A sheet of AlCl3 was studied in PBE, where its lattice constant a equals 6.030 Å, its mean distance to the nearest neighbour equals 2.346 Å, its height between the outermost atoms equals 2.678 Å, its shortest distance from Cl to its first shell of neighbours equals 2.346 Å and its longest distance from Cl to its first shell of neighbours equals 2.346 Å.
Within r²SCAN, ZrTiO4 (No. 47) (+1% uniaxial strain parallel to [001]) is found to have a longest distance from Zr to its first shell of neighbours of 2.115 Å and a mean transverse strain of -0.131 %.
As measured, SiC (phase not stated) has a Young's modulus of 440 GPa (ceramic, highly dense). As measured, SiC (α (mainly 6H), P63mc) has a shear modulus of 183 GPa (ceramic, pressureless sintered with B, residual graphite, density 3.163 g/cm3, ultrasonic wave speeds). Within GFN1-xTB (tight binding), wurtzite SiC (wurtzite input cell) is found to have a shear modulus (Hill average) of 132.9 GPa, a Young's modulus (Hill average) of 327.2 GPa, an elastic constant C11 of 396.5 GPa, an elastic constant C12 of 121.8 GPa and an elastic constant C13 of 80.00 GPa.
Measurements on MgZn2O3 (alloy, P63mc) find a band gap of 3.99 eV (film, optical transmission). Within PBE0@PBE, MgZn2O3 (No. 156) (+2.25% (0001) biaxial strain, out-of-plane dimension fixed) is found to have a theoretical smallest direct gap of 3.512 eV.
Ge9Si (R3m) (-1.5% biaxial strain in the (0001) plane) was studied in r²SCAN, where its theoretical band gap equals 0.50 eV.
Experiment gives Fe3Al (Fm-3m) a saturation moment per atom of 1.3 μB. L12 Fe3Al (Pm-3m) (spins alternating (111) planes) was studied in LDA, where its net moment equals 0.00 μB per atom.
BaCaHfZrO6 (No. 82) (ε_biax = -0.5% in the (100) plane) was studied in PBEsol, where its hole mass (harmonic mean over directions) equals 1.269 m_e, its energy relative to the unstrained cell equals 0.833 meV/atom and its mean in-plane stress, positive in tension equals -1.730 GPa.
Within r²SCAN, GeSiCSn (No. 8) (ε_biax = +0.75% in the (001) plane) is found to have a volume of 18.5 Å³ per atom.
Within r²SCAN, IrCoAl2 (No. 225) (+2% uniaxial strain parallel to [111]) is found to have a theoretical band gap of 0.00 eV.
Within PBE, Sn3HfF10 (Pmmm) (at 3 GPa) (remark: doubtful) is found to have a hole mass (harmonic mean over directions) of 2.056 m_e.
Within SCAN, PdSi (No. 65) (in the unit cell of TiSi) is found to have a density of states within about 0.2 eV of the Fermi level of 0.409 states/eV per atom.
SnPbSi14 (P-42m) (on the lattice of SnGeSi14) was studied in HSE06, where its theoretical smallest direct gap equals 0.345 eV.
Within PBE, Sr2BiNbO6 (Amm2) is found to have a theoretical band gap of 3.34 eV.
As measured, SiO2 (P42/mnm) has an optical gap of 8.75 eV (single crystal, 290 K, optical absorption threshold). Within TPSS, SiO2 (I4/mmm) is found to have a theoretical smallest direct gap of 5.779 eV.
Ag3Zn3CdSn (No. 25) (ε_biax = -1.6% in the (100) plane) was studied in PBEsol, where its theoretical band gap equals 0.00 eV.
Within TPSS, LaTaO4 (No. 115) (under 4.5 GPa) is found to have a theoretical smallest direct gap of 2.515 eV.
Within MACE-MPA-0 (machine-learned potential), Ta2AsP (No. 44) (+1.5% uniaxial strain parallel to [010]) (remark: without LO-TO splitting) is found to have a top optical phonon of 338 cm⁻¹.
Within RPBE, InGaO3 (No. 155) (+2.4% (0001) biaxial strain, out-of-plane dimension fixed) (remark: doubtful) is found to have a hole mass (harmonic mean over directions) of 1.739 m_e.
Within PBE+D3(BJ), AuGaBr4 (C2/m) (at 3 GPa) is found to have a volume of 24.9 Å³ per atom.
MnFeNi6 (No. 123) (+2% uniaxial strain parallel to [001]) was studied in PBE, where its theoretical band gap equals 0.00 eV.
Within PBE, TiNbAlC (No. 187) (ε_biax = +1% in the (0001) plane) is found to have a density of states within about 0.2 eV of the Fermi level of 0.356 states/eV per atom.
Eu2Cu6Si5 (No. 139) was studied in PBE+U, where its energy of formation equals -0.30 eV per atom.
Within SevenNet-0 (machine-learned potential), Au3Pd3In2Sn (No. 156) is found to have a volume of 19.8 Å³ per atom.
Experimentally, CdS (P63mc) has a band gap of 2.42 eV (hexagonal). Within HSE06, wurtzite CdS (P63mc) is found to have a theoretical smallest direct gap of 2.141 eV.